Calculated properties

| compound | space group | case | functional | remark | result | lab value |
|---|---|---|---|---|---|---|
| high-pressure orthorhombic iron tetraphosphide | - | - | DFT (r2SCAN) | - | highest polar longitudinal frequency 527 cm-1 | - |
| SrCa2N2 | #164 | - | DFT (r2SCAN) | - | isochoric specific heat at 298 K 0.559 J/(g K) | - |
| Zr2Ni2InBi | I-42d | holes | r²SCAN + spin-orbit coupling | The undoped crystal's own electrons and holes change the coefficient by 10 μV/K or more up to 10¹⁹ per cm³ at 600 K and up to 10²⁰ at 900 K, and the second set's often at heavier doping and lower temperature too. Those values, of which some even have their sign reversed, hang on the gap, and on giving electrons and holes the same relaxation time. HSE06 gives these bands a gap of 0.50 eV | Seebeck coefficient at 900 K (doping 1e+18 per cm³) -151 μV/K; Seebeck coefficient at 900 K (doping 1e+19 per cm³) -55 μV/K; Seebeck coefficient at 900 K (doping 1e+20 per cm³) 313 μV/K; Seebeck coefficient at 900 K (doping 1e+21 per cm³) 182 μV/K | - |
| cesium cadmium nitrite | #146 | conduction electrons | HSE06 + spin-orbit coupling | The electrons are so heavy that they may hop rather than move in bands, which the calculation assumes | highest power factor over relaxation time (300 K) 9.3 ×10¹⁰ W/(m K² s); highest power factor over relaxation time (600 K) 9.1 ×10¹⁰ W/(m K² s); highest power factor over relaxation time (900 K) 7.6 ×10¹⁰ W/(m K² s) | - |
| ordered Sr0.5Ca0.5HfO3 | #44 | conduction electrons | HSE06 + spin-orbit coupling | - | highest power factor over relaxation time (with a coefficient of at least 100 microvolt per K, 600 K) 12 ×10¹⁰ W/(m K² s); highest power factor over relaxation time (with a coefficient of at least 100 microvolt per K, 900 K) 30 ×10¹⁰ W/(m K² s) | - |
| zeolite Li-ABW (LiAlSiO4·H2O) | - | - | DFT (r2SCAN) | - | highest polar longitudinal frequency 3691 cm-1 | - |
| Hg2GeO4 | #70 | at 300 K | r²SCAN+rVV10 | - | lattice thermal conductivity 3.0 W/(m K); isotopically pure lattice thermal conductivity 3.0 W/(m K); lattice thermal conductivity in 100 nm grains 2.3 W/(m K); lattice thermal diffusivity 1.3 mm²/s; isochoric heat capacity 2.31 MJ/(m³ K); heat capacity weighted anharmonic linewidth percent of frequency 3.4 | - |
| ordered AgGa0.5Al0.5S2 | #82 | - | DFT (r2SCAN) | - | rms displacement along one axis at 0 K (Ag) 0.054 Å; rms displacement along one axis at 0 K (Ga) 0.044 Å; rms displacement along one axis at 0 K (Al) 0.052 Å; rms displacement along one axis at 0 K (S) 0.053 Å | - |
| lithium aluminum nitride | #206 | - | DFT (r2SCAN) | - | energy above hull 0.0 meV/atom; cohesive energy 3.98 eV/atom; density 2.41 g/cm³ | density = 2.33 g/cm³ (antifluorite type) |
| ordered Mg0.75Cd0.125Zn0.125O | #123 | conduction electrons | r²SCAN + spin-orbit coupling | - | Seebeck coefficient at 300 K (doping 1e+18 per cm³) -338 μV/K; Seebeck coefficient at 300 K (doping 1e+19 per cm³) -156 μV/K; Seebeck coefficient at 300 K (doping 1e+20 per cm³) -43 μV/K | - |
| KYSiS4 | #4 | at 600 K | DFT (r2SCAN) | - | lattice thermal conductivity (a) 0.86 W/(m K); lattice thermal conductivity (b) 0.80 W/(m K); lattice thermal conductivity (c) 0.41 W/(m K) | - |
| lithium cuprate | #12 | - | DFT (r2SCAN) | without LO-TO splitting | top optical phonon 591 cm-1 | - |
| tristrontium dibismuthide | #148 | conduction electrons | HSE06 + spin-orbit coupling | - | highest power factor over relaxation time (300 K) 2.5 ×10¹⁰ W/(m K² s); highest power factor over relaxation time (600 K) 5.6 ×10¹⁰ W/(m K² s); highest power factor over relaxation time (900 K) 9.0 ×10¹⁰ W/(m K² s) | - |
| ordered Cd0.5Zn0.5O | #33 | - | r²SCAN + spin-orbit coupling | The undoped crystal's own electrons and holes change the coefficient by 10 μV/K or more up to 10¹⁹ per cm³ at 600 K and up to 10²⁰ at 900 K, and the second set's often at heavier doping and lower temperature too. Those values, of which some even have their sign reversed, hang on the gap, and on giving electrons and holes the same relaxation time. r2SCAN usually makes a gap too narrow. HSE06 gives these bands a gap of 1.59 eV | undoped Seebeck coefficient (a, 300 K) -666 μV/K; undoped Seebeck coefficient (a, 600 K) -321 μV/K; undoped Seebeck coefficient (a, 900 K) -212 μV/K; undoped Seebeck coefficient (b, 300 K) -661 μV/K; undoped Seebeck coefficient (b, 600 K) -323 μV/K; undoped Seebeck coefficient (b, 900 K) -216 μV/K | - |
| X2-Y2SiO5 | C2/c | - | DFT (r2SCAN) | - | highest mode slope 7.4 cm-1/GPa; highest mode Gruneisen parameter 0.72; bulk modulus 97 GPa | bulk modulus = 108 GPa (polycrystal, impulse excitation) |
| YAgZnF6 | #163 | p-type carriers | r²SCAN + spin-orbit coupling | The holes are so heavy that they may hop rather than move in bands, which the calculation assumes | Seebeck coefficient at 300 K (doping 1e+18 per cm³) 811 μV/K; Seebeck coefficient at 300 K (doping 1e+19 per cm³) 613 μV/K; Seebeck coefficient at 300 K (doping 1e+20 per cm³) 414 μV/K; Seebeck coefficient at 300 K (doping 1e+21 per cm³) 214 μV/K | - |
| SrGe2B2O8 | #62 | - | DFT (r2SCAN) | - | isochoric specific heat at 298 K 0.531 J/(g K) | - |
| yttrium orthoaluminate perovskite | - | at 600 K | DFT (r2SCAN) | - | lattice thermal conductivity (a) 5.0 W/(m K); lattice thermal conductivity (b) 6.0 W/(m K); lattice thermal conductivity (c) 5.8 W/(m K) | - |
| HfP2S6 | #43 | conduction electrons | r²SCAN + spin-orbit coupling | - | Seebeck coefficient at 600 K (doping 1e+18 per cm³) -707 μV/K; Seebeck coefficient at 600 K (doping 1e+19 per cm³) -508 μV/K; Seebeck coefficient at 600 K (doping 1e+20 per cm³) -311 μV/K; Seebeck coefficient at 600 K (doping 1e+21 per cm³) -119 μV/K | - |
| Ba4GaTaO8 | #65 | at 600 K | DFT (r2SCAN) | - | frequency below which heat is carried (50%) 52 cm-1; frequency below which heat is carried (90%) 280 cm-1 | - |
| BaGaSnH | #156 | - | DFT (r2SCAN) | - | static permittivity 20.3 | - |
| BiCrSnO6 | #102 | at 300 K | r²SCAN+U | - | frequency below which heat is carried (50%) 68 cm-1; frequency below which heat is carried (90%) 156 cm-1 | - |
| ZnMo2O4 | #227 | at 600 K | r²SCAN+U | - | frequency below which heat is carried (50%) 73 cm-1; frequency below which heat is carried (90%) 166 cm-1 | - |
| MgGa2Te4 | I-4 | - | r²SCAN and r²SCAN+rVV10 | signs depend on the cell's orientation | ions' part of the Pockels coefficient (r41) -0.50 pm/V; ions' part of the Pockels coefficient (r63) 0.11 pm/V; ions' part of the Pockels coefficient (r13) 0.20 pm/V; ions' part of the Pockels coefficient (r51) 0.10 pm/V | - |
| manganese orthotellurate | #148 | - | r²SCAN+U | - | rms displacement along one axis at 0 K (Mn) 0.043 Å; rms displacement along one axis at 0 K (Te) 0.029 Å; rms displacement along one axis at 0 K (O) 0.057 Å | - |
| ZnBeO2 | #122 | - | DFT (r2SCAN) | signs depend on the cell's orientation | second-harmonic coefficient (d14) -1.11 pm/V | - |
| CrCoPt2 | P4/mmm | - | DFT (PBEsol) | - | plasma energy (carriers by spin, majority) 5.2 eV; states at Fermi level (carriers by spin, majority) 0.89 per eV per atom; electron phonon coupling lambda (carriers by spin, majority) 0.41; transport electron phonon coupling (carriers by spin, majority) 0.47; plasma energy (carriers by spin, minority) 2.1 eV; states at Fermi level (carriers by spin, minority) 0.045 per eV per atom | - |
| La2ZnMnO6 | P21/c | - | r²SCAN+U and HSE06 | - | highest polar longitudinal frequency 682 cm-1 | - |
| Na2Au | #140 | conduction electrons | r²SCAN + spin-orbit coupling | The undoped crystal's own electrons and holes change the coefficient by 10 μV/K or more up to 10²¹ per cm³ at 300 K, up to 10²¹ at 600 K and up to 10²¹ at 900 K, and the second set's often at heavier doping and lower temperature too. Those values hang on the overlap, and on giving electrons and holes the same relaxation time. r2SCAN can close a real gap | highest power factor over relaxation time (300 K) 0.31 ×10¹⁰ W/(m K² s); highest power factor over relaxation time (600 K) 0.82 ×10¹⁰ W/(m K² s); highest power factor over relaxation time (900 K) 1.7 ×10¹⁰ W/(m K² s) | - |
| Sr2PdHfO6 | P21/c | - | DFT (r2SCAN) | - | highest phonon frequency 798 cm-1; mean phonon frequency 317 cm-1; Debye temperature of the mean phonon frequency 607 K; widest phonon gap 141 cm-1; zero point energy 58.9 meV/atom; isochoric specific heat at 298 K 0.360 J/(g K) | - |
| chalcopyrite ZnSiSb2 | - | - | r²SCAN and r²SCAN+rVV10 | - | static permittivity 14.9 | - |
| Al2BiSb | #122 | - | r²SCAN + spin-orbit coupling | The undoped crystal's own electrons and holes change the coefficient by 10 μV/K or more up to 10¹⁸ per cm³ at 900 K, and the second set's often at heavier doping and lower temperature too. Those values hang on the gap, and on giving electrons and holes the same relaxation time. r2SCAN usually makes a gap too narrow. HSE06 gives these bands a gap of 0.86 eV | undoped Seebeck coefficient (600 K) -320 μV/K; undoped Seebeck coefficient (900 K) -204 μV/K | - |